DFT results

Crystal; Space group; System; Method; Remark; Result; experiment
Hf1 O8 Ti1 Zr2; Pm, No. 6; -; HSE06 hybrid DFT; -; "computed largest energy gap near the Fermi level 3.923 eV; computed energy gap between occupied and unoccupied states 3.923 eV"; -
Ga2AlP3; P3m1; neutral Al vacancy (site 1 of 2), 36-atom cell, from the pure elements; rSCAN; doubtful: it includes the strain energy of another functional's geometry; defect formation energy 5.54 eV; -
3R-tungsten disulfide; -; nanosheet, 3L; DFT (PBEsol); doubtful; E_vac − E_VBM 4.92 eV; WS2 (R3m): ionisation energy = 5.74 eV (film, 1 layer)
As5 O9 Rb3; P31m, No. 157; -; HSE06@PBE; -; "computed largest energy gap near the Fermi level 4.205 eV; computed energy gap between occupied and unoccupied states 4.205 eV"; -
Al3 Cu1; P4/mmm, No. 123; In substitutional on Al (next to 12 Al), site fraction 1/24; PBEsol+D3(BJ); -; D(E) averaged from about 0.4 eV below to about 0.4 eV above EF 0.344 states/eV per atom; -
AgCu2Al3; P2/m; -; DFT (PBEsol); -; lowest q = 0 optical phonon frequency ν_opt (minus sign if imaginary) 85.75 cm^-1; -
copper dialuminide; I4/mmm, No. 139; Ni substitutional on Cu, site fraction 1/9; PBE+D3(BJ); -; substitution energy -0.89 eV; -
(110) alpha-tin monosulfide surface; -; t_film = 9.5 Å; DFT-LDA; -; E_vac − E_VBM 5.42 eV; SnS (Pnma): ionisation energy = 4.71 eV (single crystal, 300 K, XPS)
(11-20) A-type yttrium oxide surface; -; t_film = 5.5 Å; HSE06@PBE; -; E_vac − E_VBM 5.05 eV; -
stishovite (SiO2); P42/mnm; -; PBE0@PBE; -; computed bandgap 7.91 eV; optical gap = 8.75 eV (single crystal, 290 K, optical absorption threshold)
ZnSiN2; R-3m; -; MACE-MPA-0 (machine-learned potential); -; lowest q = 0 optical phonon frequency ν_opt (minus sign if imaginary) -94.12 cm^-1; -
(001) Hf1 N3 Zr2 surface; I4/mmm, No. 139; t_film = 6.9 Å; rev-vdW-DF2; -; work function 2.47 eV; -
Ge1 Hf1 Si3 Ti1; C2, No. 5; -; DFT-LDA; doubtful: it includes the strain energy of another functional's geometry; formation energy from the elements -0.57 eV per atom; -
C2 Nb2 Ta1 Ti1; P3m1, No. 156; neutral Ti monovacancy, cell size N_atoms = 24; DFT (PBEsol); -; "mean outward relaxation of the nearest neighbours around the defect 0.080 angstrom; greatest distance moved by any host atom 0.080 angstrom"; -
I6 Pb1 Sr1 Tl2; C2/m, No. 12; -; GLLB-SC; doubtful; hole effective mass (harmonic mean over directions) 1.579 m0; -
Ag1 In1; P-6m2, No. 187; -; PET-OMat-S (machine-learned potential); -; formation energy from the elements 0.00 eV per atom; -